{"formula": "Na3VB6O13", "sg": "P212121", "xc": "r2SCANh", "theoretical band gap [eV]": 4.9}
{"formula": "SrMgF4", "sg": "P21", "case": "on the r2SCAN structure", "xc": "G0W0 from PBE", "theoretical band gap [eV]": 11.2}
{"formula": "Na2O2 (disodium peroxide)", "sg": "P-62m", "xc": "DFT-HSE06", "theoretical least direct gap [eV]": 4.44}
{"formula": "cubic perovskite rubidium cobalt trifluoride", "xc": "DFT (LDA)", "theoretical band gap [eV]": 0.0}
{"formula": "Ga2Ru", "sg": "Fddd", "xc": "DFT-HSE06", "lattice constant a [Å]": 4.723, "lattice constant b [Å]": 8.167, "lattice constant c [Å]": 8.676, "experiment": "a = 8.19, c = 8.712 Å (orthorhombic TiSi2 type, ceramic, powder XRD, on the paper's own axes)"}
{"formula": "rutile chromium(IV) oxide", "sg": "P42/mnm", "xc": "r2SCAN+D3", "theoretical band gap [eV]": 0.0}
{"formula": "Mn2SrAs2", "sg": "P-3m1", "xc": "r2SCAN+rVV10", "formation energy [eV per atom]": -0.9}
{"formula": "orthorhombic aluminium tungstate", "xc": "revPBE", "bulk modulus [GPa]": 69}
{"formula": "Pr2Te4O11", "sg": "C2/c", "xc": "BEEF-vdW", "formation energy [eV per atom]": -1.8}
{"formula": "BSb", "sg": "F-43m", "xc": "revPBE", "lattice constant a [Å]": 5.300}
{"formula": "MgB4 (magnesium tetraboride)", "sg": "Pnma", "xc": "PBE0", "theoretical band gap [eV]": 1.3}
{"formula": "1T-ZrSe2", "sg": "P-3m1", "case": "on the r2SCAN+rVV10 structure", "xc": "mTASK", "theoretical least direct gap [eV]": 1.93, "experiment": "smallest direct gap 1.61 eV"}
{"formula": "α-germanium(II) selenide", "xc": "HSEsol", "remark": "of the electrons alone, at long wavelengths", "refractive index": 3.76, "birefringence": 0.184, "experiment": "refractive index 4.25 (at 589 nm)"}
{"formula": "aragonite CaCO3", "sg": "Pnma", "case": "on the r2SCAN structure", "xc": "G0W0 from r2SCAN", "theoretical band gap [eV]": 8.0}
{"formula": "Hg3AsS4Cl", "sg": "P63mc", "xc": "HSE06+D3", "volume [Å³ per atom]": 23}
{"formula": "Eu3S4 (trieuropium tetrasulfide)", "sg": "I-43d", "xc": "r2SCAN+D4", "formation energy [eV per atom]": -2.2}
{"formula": "titanium carbosilicide MAX phase", "xc": "RPBE", "volume [Å³ per atom]": 12, "experiment": "volume 12.06 Å³/atom (diffraction)"}
{"formula": "Eu3Sb4S9", "sg": "Pnma", "xc": "DFT-HSE06", "theoretical least direct gap [eV]": 0.85}
{"formula": "double perovskite WCoBa2O6", "xc": "PBEsol+U", "remark": "of the electrons alone, at long wavelengths, on the crystal relaxed again in that, with a U of 3.32 eV on Co and 6.2 eV on W", "refractive index": 2.30, "birefringence": 0.000}
{"formula": "AlB2-type TaB2", "sg": "P6/mmm", "xc": "revPBE", "isotropic shear modulus [GPa]": 190, "isotropic Young's modulus [GPa]": 469, "isotropic Poisson's ratio": 0.236, "elastic constant C11 [GPa]": 580, "elastic constant C12 [GPa]": 140, "elastic constant C13 [GPa]": 202, "experiment": "shear modulus 228 GPa (powder), Young's modulus 550 GPa"}
{"formula": "ThOSe", "sg": "P4/nmm", "xc": "r2SCAN0", "lattice constant a [Å]": 4.024, "lattice constant c [Å]": 7.043, "experiment": "a = 4.04, c = 7.02 Å (PbFCl type)"}
{"formula": "C14 Laves phase Cr2Ti", "xc": "r2SCAN0", "volume [Å³ per atom]": 17, "experiment": "volume 14.05 Å³/atom (diffraction)"}
{"formula": "zircon-type ytterbium vanadate", "xc": "revPBE+D3", "lattice constant a [Å]": 7.089, "lattice constant c [Å]": 6.275, "experiment": "a = 7.04, c = 6.23 Å (diffraction)"}
{"formula": "rock-salt EuS", "sg": "Fm-3m", "xc": "vdW-DF-cx", "bulk modulus [GPa]": 60, "experiment": "bulk modulus 61 GPa (high-pressure compression)"}
{"formula": "YCsTe3O8", "sg": "R-3", "case": "on the r2SCAN structure", "xc": "G0W0 from r2SCAN", "theoretical band gap [eV]": 5.3}
{"formula": "Sn2Rh", "sg": "I4/mcm", "xc": "BLYP", "lattice constant a [Å]": 6.630, "lattice constant c [Å]": 5.940, "experiment": "a = 6.398, c = 5.643 Å (diffraction)"}
{"formula": "AlLiSi2O6", "sg": "C2/c", "xc": "HSE06+D3", "theoretical band gap [eV]": 7.7}
{"formula": "CeCo3B2", "sg": "P6/mmm", "xc": "LAK", "volume [Å³ per atom]": 12, "experiment": "volume 11.23 Å³/atom (diffraction)"}
{"formula": "α-manganese monoarsenide", "xc": "optB88-vdW", "spin moment of Mn [μB]": 2.87, "spin moment of As [μB]": 0.11, "experiment": "ordered moment 3.4 μB (NiAs type, for Mn), ordered moment 0.23 μB (NiAs type, for As, induced, antiparallel to Mn moment, neutron diffraction)"}
{"formula": "Nb2Tl4S11", "sg": "P-1", "xc": "BLYP", "remark": "it relaxed far from the starting structure", "formation energy [eV per atom]": -0.6}
{"formula": "MgCu2-type Zn2Zr", "xc": "vdW-DF3-opt2", "spin moment of Zr [μB]": 0.48}
{"formula": "UB4 (uranium tetraboride)", "sg": "P4/mbm", "xc": "optB86b-vdW", "volume [Å³ per atom]": 10, "experiment": "volume 9.96 Å³/atom (diffraction)"}